DFT results

Crystal	Symmetry	Case	Theory	Remark	Result	expt.
C6H12S2	P-1	under 0.5 GPa	PET-MAD-S 1.6+D3(BJ) (machine-learned potential)	-	cell volume per atom 9.6 Å3/atom	-
Mo2Cu3Ni3	P-6m2	-	r2SCAN	-	lattice parameter a 5.177 angstrom; unit-cell parameter c 4.185 angstrom; density 9.550 g cm⁻³; average nearest-neighbor distance 2.542 angstrom; minimum first-shell distance around Cu 2.514 angstrom; longest Cu–X distance (X = first-shell neighbor) 2.662 angstrom	-
MgScZr	I4mm	-	MS2	-	cell volume per atom 23.3 Å3/atom	-
ruthenium tetroxide (RuO4)	C2/c	biaxially strained by -1% in the (001) plane	r2SCAN+D3(BJ)	-	theoretical direct band gap 2.645 eV	-
Ca2CrNbO6	C2/m	-	r2SCAN	-	density 4.608 g cm⁻³; average nearest-neighbor distance 2.047 angstrom; lattice parameter a 9.433 angstrom; unit-cell edge length b 5.480 angstrom; unit-cell parameter c 5.492 angstrom; β (conventional cell) 125.4 deg	-
cinnabar (HgS)	P3221	-	optPBE-vdW	-	cell volume per atom 26.4 Å3/atom	volume = 23.55 Å³/atom (diffraction)
Al5Ga2P6As	R3m	-	SevenNet-l3i5 (machine-learned potential)	without LO-TO splitting	maximum zone-center phonon frequency (no LO-TO splitting) 420 cm^-1	-
GdGaO3	Pm-3m	-	r2SCAN	-	polycrystalline shear modulus in the Voigt-Reuss-Hill approximation 116.8 GPa; isotropic Young's modulus in the Voigt–Reuss–Hill (VRH) scheme 295.4 GPa; C11 377.6 GPa; C12 125.5 GPa; C44 111.0 GPa; largest local spin magnetic moment μ_spin 6.755 Bohr magnetons	-